compound	space group	case	method	calculated bandgap energy [eV]	lab value
zinc-blende BP	F-43m	+2.4% uniaxial strain along [111]	PBE0	2.75	unstrained BP (F-43m): band gap = 2.0 eV (298 K)
ScInN₂	R3̄m, #166	-	SCAN	2.27	-
Sc₂GaN₃	Immm, #71	-	DFT-PBE	0.89	-
CuAu-ordered Ga2AsP	P-4m2	-	revPBE+D3(BJ)	1.16	Ga2AsP (alloy, F-43m): band gap = 2.0 eV (300 K)
TiGe	P6₃mc, #186	lattice fixed to that of SnGe	optB88-vdW	0.51	-
TiSiC2	P-4m2	-2% biaxial strain in the (110) plane	DFT (r2SCAN)	0.50	-
rock-salt LaSe	-	+1.5% (001) biaxial strain, out-of-plane dimension fixed	DFT-PBEsol	0.00	unstrained LaSe (NaCl type, Fm-3m): band gap = 0 eV (a metal, no gap)
GaBP₂	R3m, #160	applied [0001]–[11̄00] shear of +3.6%	HSE06@PBE	0.86	-